Simulation summary

According to LDA, NaAgC₂ in P6̄m2 has a highest Γ-point phonon frequency of the simulation cell of 2005 1/cm. At the PBEsol level, MgZnIn₄O₈ in R3m shows a c33 of 219.5 GPa, a c44 of 49.64 GPa, a Hill-averaged Poisson ratio of 0.332, a polycrystalline longitudinal sound velocity of 5.934 km s⁻¹, a vt (polycrystal) of 2.978 km s⁻¹ and a Debye temperature from elastic constants of 427.2 K. Measurements on SrSe (phase not stated) find a smallest direct gap of 4.47 eV (2 K, at X). At the PBE0 level, SrSe in P63/mmc shows a calculated min. direct gap of 4.129 eV. Measurements on Rb2S (Fm-3m) find a volume of 37.31 Å³/atom (diffraction). At the LDA level, rubidium sulfide in P4₂/mnm shows a volume of 43.3 A^3/atom. At the AM05 level, TiNbCN in Pmm2 shows a N(E) within ~0.2 eV of EF of 0.759 states/eV per atom and an average band velocity magnitude at EF of 2.582 10⁵ m/s. According to RPA@r2SCAN, ZrTi₃Ag₂Cu₂ in I4mm has a formation enthalpy of -0.07 eV atom⁻¹. At the r2SCAN+SOC level, LaScCu₂ in P4/mmm (on the lattice of LaScZn2) shows a N(E) within ~0.2 eV of EF of 0.861 states/eV per atom and an average band velocity magnitude at EF of 3.872 10⁵ m/s. At the MACE-MPA-0 (machine-learned potential) level, LaInSeS in Pm shows a lowest zone-centre optic mode frequency (negative when imaginary) of 41.44 1/cm. According to HSE06, BaPdAlSi2 in I4mm has a N(E) within ~0.2 eV of EF of 0.288 states/eV per atom, a Voigt–Reuss–Hill shear modulus of 46.33 GPa, an E_VRH of 115.6 GPa, a c11 of 142.3 GPa, a c12 of 43.31 GPa and a c13 of 47.17 GPa. At the PBEsol level, NaCdPS₄ in I4̄ (remark: without LO-TO splitting) shows a highest phonon wavenumber at q = 0 (without LO–TO splitting) of 541 1/cm. At the LDA level, Cu₂TeBr₆ in R3̄ shows a volume of 26.4 A^3/atom. Experimentally, SnPbS2 (alloy, Pnma) has a thermal conductivity of 0.4 W/(m K) (95% dense, 295 K, laser flash). According to rVV10, SnPbS₂ in Pm (remark: doubtful: the cells may differ in a second way, such as a distortion that only some of them made, so their differences needn't come from the stated change) has a lowest zone-centre optic mode frequency (negative when imaginary) of 36.17 1/cm, a directionally averaged lattice thermal conductivity κL at 300 K of 1.320 W/(m K) and an average κL at 300 K (isotopically pure) of 1.324 W/(m K). At the LDA+SOC level, Hf₂WPd in P4/mmm (+4.5% uniaxial strain along [110], other dimensions held) shows a N(E) within ~0.2 eV of EF of 0.743 states/eV per atom and an average band velocity magnitude at EF of 3.664 10⁵ m/s. According to PBEsol, Mg₃AsCl₃ in Pm3̄m (remark: without LO-TO splitting) has a highest phonon wavenumber at q = 0 (without LO–TO splitting) of 301 1/cm. At the SCAN+rVV10 level, Y₂ScInN₄ in Pmmm shows an electron effective mass of 0.26 m_0. According to r2SCAN, Ba₃CaO₄ in Cmmm has a formation enthalpy of -2.78 eV atom⁻¹. At the r2SCAN0 level, 4H-germanium shows a calculated min. direct gap of 1.375 eV. As measured, unstrained Bi2O2Se (I4/mmm) has a volume of 18.49 Å³/atom (diffraction). At the r2SCAN level, bismuth oxyselenide in I4/mmm (+1.5% biaxial strain in the (110) plane) shows a volume of 19.1 A^3/atom. At the AM05 level, CsNaO in P4/nmm shows an electron effective mass of 0.35 m_0. According to PBEsol, Ge₈S₃Se₄Te in R3m (remark: doubtful: it relaxed to a cell whose proportions differ from the given one's by over 8%) has a formation enthalpy of -0.23 eV atom⁻¹. At the PBEsol level, InBN₂ in P4̄m2 (at 1.5 GPa) shows a volume of 9.8 A^3/atom. According to HLE17, Pb5CdS5Se in P3m1 has a calculated bandgap of 1.35 eV. According to HISS, Cs₂LiAg₃F₆ in C2 (on the lattice of Cs2Na3LiF6) has a calculated bandgap of 4.30 eV. At the HSE06 level, Ba₂HfZrO₆ in Fm3̄m (-3% biaxial strain in the (001) plane) shows a volume of 13.9 A^3/atom.